Calculated properties

crystal & symmetry & system & functional & remark & result & experiment \\
\hline
GdMgAsO & P4/nmm & - & MACE-MPA-0 (machine-learned potential) & - & bulk modulus 72 GPa & - \\
Ca2CoO3 & Immm & - & PET-OMat-S (machine-learned potential) & - & shear modulus (Hill average) 64.98 GPa; Young's modulus (Hill average) 164.1 GPa; Poisson's ratio (Hill average) 0.263; longitudinal speed of sound in a polycrystal 6.989 km/s; transverse speed of sound in a polycrystal 3.965 km/s; elastic Debye temperature 565.1 K & - \\
Y2N3 & P-3m1 & - & r2SCAN & - & volume 14.4 Å³ per atom & - \\
CaYCo2Ga & Imm2 & - & TM & - & volume 18.0 Å³ per atom & - \\
Te3As4 & R-3m & +3% uniaxial strain along [0001] & rev-vdW-DF2 & - & energy relative to the unstrained cell 2.292 meV/atom; uniaxial stress, positive in tension 0.914 GPa & - \\
In2Al5GaTe4S4 & Cm & +3.6% biaxial strain in the (100) plane & HSE06+D3 & - & lattice constant a 33.47 Å; lattice constant b 4.011 Å; lattice constant c 6.945 Å; density 3.906 g/cm³; mean distance to the nearest neighbour 2.543 Å; shortest distance from Ga to its first shell of neighbours 2.491 Å & - \\
C7H13Cl2N & P212121 & - & r²SCAN+D3(BJ) & - & lattice constant a 7.997 Å; lattice constant b 9.357 Å; lattice constant c 11.29 Å; density 1.432 g/cm³; mean distance to the nearest neighbour 1.155 Å; shortest distance from N to its first shell of neighbours 1.060 Å & a = 8.312, b = 9.493, c = 11.608 Å (293 K, diffraction, on the paper's own axes) \\
AuAgPd2In2 & P3m1 & - & r2SCAN & - & lattice constant a 4.603 Å; lattice constant c 5.728 Å; density 11.81 g/cm³; mean distance to the nearest neighbour 2.794 Å; shortest distance from Pd to its first shell of neighbours 2.752 Å; longest distance from Pd to its first shell of neighbours 3.391 Å & - \\
Fe5Sn & P4/mmm & - & r2SCAN & - & net magnetic moment 2.22 μB per atom & - \\
C8H5NiS5 & P21 & - & r²SCAN+D3(BJ) & - & largest spin moment on one atom 0.448 μB & - \\
Sn4SbAs2 & P1 & - & HSE12s & doubtful: it includes the strain energy of another functional's geometry & energy relative to the I-42m order 14.69 meV/atom & - \\
SrCaAg2O4 & P-1 & - & HSE06 & - & volume 14.5 Å³ per atom & - \\